## scheelite-type BaMoO4 (No. 88)
r²SCAN results
remark: without LO-TO splitting
highest zone-center phonon: 907 cm⁻¹
expt.: highest zone-centre phonon 892 cm⁻¹ (spontaneous Raman)

## Sc2Ti2O7 (No. 82)
HSE06 results
computed least direct gap: 4.43 eV

## Ba2SrWO6 (No. 12)
r2SCAN+rVV10 results
formation energy: -3.1 eV per atom

## Zn15Be16SnTe32 (No. 119)
HSEsol results
magnetic moment: 0.0 μB per atom

## ScSnO (P4/nmm), (102) surface
r²SCAN results
adsorption energy of whole H2 in r2SCAN: -0.17 eV

## Bi4Sb2Te3 (No. 164), (0001) surface
r2SCAN+rVV10 results
ionization energy: 5.3 eV

## Mn2C (No. 58)
r²SCAN results
density: 6.39 g/cm³
energy above competing phases: -14 meV/atom
cohesive energy: 4.77 eV/atom
states at Fermi level: 0.45 per eV per atom

## Pb4SnTe5 (No. 166), (10-17) surface
r2SCAN+rVV10 results
surface energy: 0.4 J/m²

## rutile (TiO2), Mg interstitial
r²SCAN results
remark: may include the filling of a band
binding energy of one added Mg atom: 1.20 eV
voltage for one added Mg atom: 0.60 V

## Ruddlesden–Popper Ba3Zr2O7
a calculation of effective masses (r2SCAN on HSE06's structure, without spin-orbit coupling) results
hole mass in the lightest direction: 2.66 mₑ
hole mass in the heaviest direction: 4.67 mₑ
density-of-states mass of the holes: 7.95 mₑ
holes' distance to the next band at their edge: 0.19 eV
holes' least distance to the next band, among the states near their edge: 0.00 eV
distance from the holes' edge to the other spin's: 0.00 eV

## MnFe3Al4 (No. 123)
r²SCAN results
energy of the cheapest swap of two unlike atoms: -0.28 eV

## antiperovskite MgCo3C (No. 221)
r²SCAN results
shear modulus: 107 GPa
Young's modulus: 268 GPa

## Mg3ZnS4 (Pmn21)
r2SCAN+rVV10 results
density: 2.55 g/cm³
energy above competing phases: 48 meV/atom
cohesive energy: 3.90 eV/atom

## Ta3O8 (No. 26)
HSE06 results
remark: the magnetic order is undecided
largest atomic moment: 0.79 μB
magnetisation: 0.00 T
lead of parallel spins over the best other order: -37 meV per magnetic atom

## corundum-type In2O3
r2SCANh results
computed band gap: 2.7 eV
expt.: optical gap 3.7 eV (corundum (α))

## HeCa3Al2O6 (I4/mmm), (110) surface
r²SCAN results
surface energy: 1.2 J/m²